Calculated properties

formula, space group, case, theory, remark, result, expt.
B2 YRh, -, -, SCAN, doubtful, "near-Fermi-level density of states (DOS, window half-width ≈ 0.2 eV) 0.484 states/eV per atom; mean magnitude of the group velocity on the Fermi surface 5.323 10⁵ m/s", -
ScCuSTe, Pmm2, -2% uniaxial strain along [001], DFT-PBEsol, -, frequency of the lowest Γ-point optical mode (negative values denote imaginary frequencies) 84.80 cm^-1, -
YScO3, P3m1, -, WC, -, harmonic mean of the directional hole effective masses 0.884 m0, -
ZrSnSe4, P2/m, -, DFT-r2SCAN, doubtful: it includes the strain energy of another functional's geometry, heat of formation -0.9 eV/atom, -
MgSn3O4, -, free-standing 2D crystal, DFT-r2SCAN, -, CBM effective mass 0.76 m0, -
CoCu, Fd-3m, -, TPSS, doubtful: it includes the strain energy of another functional's geometry, ΔE vs. R-3m order 1.939 meV per atom, -
Ba2ZrSnSe6, P4/mmm, -, MACE-MPA-0 (machine-learned potential), without LO-TO splitting, ω_max(Γ) 183 cm^-1, -
α-Si3N4, P31c, -1% uniaxial strain along [0001], PET-MAD-S 1.6 (machine-learned potential), -, mean atomic volume 10 Å^3/atom, unstrained Si3N4 (P31c): volume 10.49 Å³/atom (diffraction)
ordered Ni3Ge0.5Si0.5, P4/mmm, -2% biaxial strain in the (001) plane, DFT-PBEsol, doubtful, "near-Fermi-level density of states (DOS, window half-width ≈ 0.2 eV) 0.441 states/eV per atom", -
SnSSe, Cc, -, rSCAN, doubtful: it includes the strain energy of another functional's geometry, heat of formation -0.4 eV/atom, -
TiZr3O8, P2/m, on the lattice of TiRu3O8, DFT-PBE, -, calculated Eg (direct) 3.161 eV, -
Ti3Mo3C4Si2, P-3m1, -, DFT-PBEsol, -, "near-Fermi-level density of states (DOS, window half-width ≈ 0.4 eV) 0.526 states/eV per atom", -
PbWO5, Pmm2, at 8 GPa, DFT-r2SCAN, -, calculated Eg (direct) 1.198 eV, -
CaPb2Sb2, P-3m1, -, DFT-PBE, doubtful: it includes the strain energy of another functional's geometry, heat of formation -0.3 eV/atom, -
Al6PAs3Sb2, Pmm2, -, MACE-MPA-0+D3(BJ) (machine-learned potential), -, mean atomic volume 24 Å^3/atom, -
Hf3GeO8, P-43m, -2% biaxial strain in the (111) plane, DFT-PBE, -, mean atomic volume 11 Å^3/atom, -
Cu2HgSiTe4, Aem2, -, DFT (LDA), -, transverse elastic wave velocity in the polycrystal 1.886 km/s; Debye temperature from elastic constants 209.4 K, -
Hf2TiSiO8, I-4m2, -, DFT-PBE, -, mean atomic volume 12 Å^3/atom, -
GaAl2Sb3, Imm2, -, DFT-PBEsol, doubtful, average high-frequency dielectric constant 13.99, -
CsPbBr2Cl, P4/mmm, +0.8% biaxial strain in the (100) plane, DFT-PBEsol, -, mean atomic volume 39 Å^3/atom, -
Ga2B4N5As, P3m1, -, PBE+D3(BJ), -, mean atomic volume 11 Å^3/atom, -
TiSi2-type TiGe2, -, +3% shear strain between [001] and [010], DFT-PBEsol, -, mean nearest-neighbour (NN) spacing 2.605 Å; shortest Ti–neighbor distance in the first coordination shell 2.605 Å; largest Ti–ligand distance in the first coordination shell 2.886 Å, -
Pb2STe, R-3m, +0.5% biaxial strain in the (11-20) plane, DFT-PBEsol, -, lattice strain Δd/d0 of the (11-20) planes -0.372 %, -
ordered ZnS0.5Se0.5, R3m, +1.5% uniaxial strain along [1-100], Stillinger-Weber (force field), -, strain energy 1.252 meV per atom; σ_uniaxial (tensile > 0) 1.243 GPa, -
α-cristobalite GeO2, P41212, -0.8% biaxial strain in the (110) plane, HSE06@PBE, -, calculated Eg (direct) 5.299 eV, "unstrained GeO2 (rutile, P42/mnm): band gap 4.68 eV (10 K, optical absorption)"
fluorite-type NiSi2, -, -, DFT-PBE, -, mean atomic volume 13 Å^3/atom, volume 13.17 Å³/atom (diffraction)
Al2SeS, -, sheet, r2SCAN+D4, -, calculated band gap 2.4 eV, -
Sr2ZrTiO6, P4/mmm, at 1.5 GPa, WC, doubtful, harmonic mean of the directional hole effective masses 1.262 m0, -
CoNiGeSi, P21, +1% biaxial strain in the (001) plane, DFT-PBE, -, "near-Fermi-level density of states (DOS, window half-width ≈ 0.2 eV) 0.457 states/eV per atom", -
CrB-type CaSi, -, -, DFT-PBEsol, -, mean atomic volume 23 Å^3/atom, volume 24.22 Å³/atom (diffraction)
Na3ScI6, Fm-3m, at 1.5 GPa, DFT-PBE, -, mean atomic volume 39 Å^3/atom, -
Sn2PtS5Se, P3m1, -, DFT (LDA), -, harmonic mean of the directional hole effective masses 1.061 m0, -